| Compound | Symmetry | Case | Method | Calculated bandgap energy [eV] | measured |
|---|---|---|---|---|---|
| SnSi3 | P2/m | (100) surface, 11.4 Å film, hydrogen-capped | SCAN | 0.7 | - |
| wurtzite GaP | P63mc | - | r2SCAN meta-GGA | 1.7 | GaP (P63mc): band gap = 2.19 eV (nanostructure, film, 10 K, photoluminescence excitation) |
| CdSb | Pbca | - | DFT (PBE) | 0.0 | band gap = 0.45 eV (300 K, quoted from Ermanis and Miller) |
| LaY3Al4O12 | Im-3m | - | r2SCAN meta-GGA | 3.6 | - |
| cubic CdSe(110) | F-43m | film thickness 4.3 Å | HSE06@PBE | 2.7 | bulk CdSe (sphalerite, F-43m): band gap = 1.7 eV (300 K, direct) |
| Al4PAsSb2 | R3m | - | HSE06 hybrid DFT | 1.1 | - |
| zincblende AlN(110) | - | film thickness 7.8 Å | PBE0@PBE | 4.2 | bulk AlN (zincblende, F-43m): band gap = 5.4 eV (298 K) |
| 4H-SnS2 | P63mc | sheet, 3 layers | HSE06 hybrid DFT | 2.1 | bulk SnS2 (4-layer polytype, P63mc): band gap = 2.22 eV (optical absorption) |
| rutile MgF2 | P42/mnm | (101) surface, 7.7 Å film | HSE06@PBE | 8.3 | bulk MgF2 (P42/mnm): band gap = 12.0 eV |
| TiPtSi(001) | Pnma | film thickness 18.3 Å | DFT-LDA | 0.0 | - |
| stishovite (SiO2) | P42/mnm | (110) slab, film thickness 14.8 Å | DFT (PBEsol) | 3.9 | bulk SiO2 (P42/mnm): optical gap = 8.75 eV (single crystal, 290 K, optical absorption threshold) |
| SnI2 | P-3m1 | - | HSE06+D3(BJ) | 2.3 | SnI2 (C2/m): band gap = 2.4 eV |
| Cd6S5Se | P1 | - | HSE06@PBE | 1.9 | - |
| ordered CsBr0.5Cl0.5 | Fm-3m | - | PBE0 | 7.0 | - |
| Cd3ZnSe2Te2 | P3m1 | (11-20) surface, 11.1 Å film | PBE0@PBE | 2.6 | - |
| TaNbW12 | Cmmm | - | SCAN | 0.0 | - |
| rocksalt CaSe(110) | - | film thickness 6.2 Å | PBE0@PBE | 2.9 | bulk CaSe (NaCl type, Fm-3m): band gap = 3.85 eV (single crystal, 2 K, indirect, X conduction band to Γ valence band) |
| GaSb | - | (110) film, about 9 Å thick, with As for the outermost Sb | DFT (PBEsol) | 0.7 | - |
| CsRbPb2Sn2O7 | P3 | - | DFT (PBEsol) | 2.8 | - |
| β-GaSe | - | sheet, 2 layers thick | HSE06@PBE | 2.2 | GaSe (P63/mmc): band gap = 2.3 eV (film, 3 layers, 77 K, scanning tunnelling spectroscopy) |
| Mg2SiSe6S | R3 | sheet, layer number N = 1 | DFT-LDA | 0.7 | - |
| PbSrSn2O6 | P4/mmm | - | mBJ | 2.9 | - |
| HfSnO4 | I41/amd | - | LAK | 3.3 | - |
| B2NP(11-20) | P3m1 | film thickness 5.8 Å | HSE06@PBE | 1.6 | - |